Calculated properties

formula & symmetry & case & method & result & experiment \\
\hline
Ba$_2$N$_2$F & C2/c, #15 & (001) plane strained biaxially by -1% & GGA-PBEsol & theoretical E$_{gap}$ 0.0 eV & - \\
chalcopyrite silver aluminium diselenide & - & - & PET-OMAD-S (machine-learned potential) & average volume per atom 24 Å³/atom & volume = 23.83 Å³/atom (diffraction) \\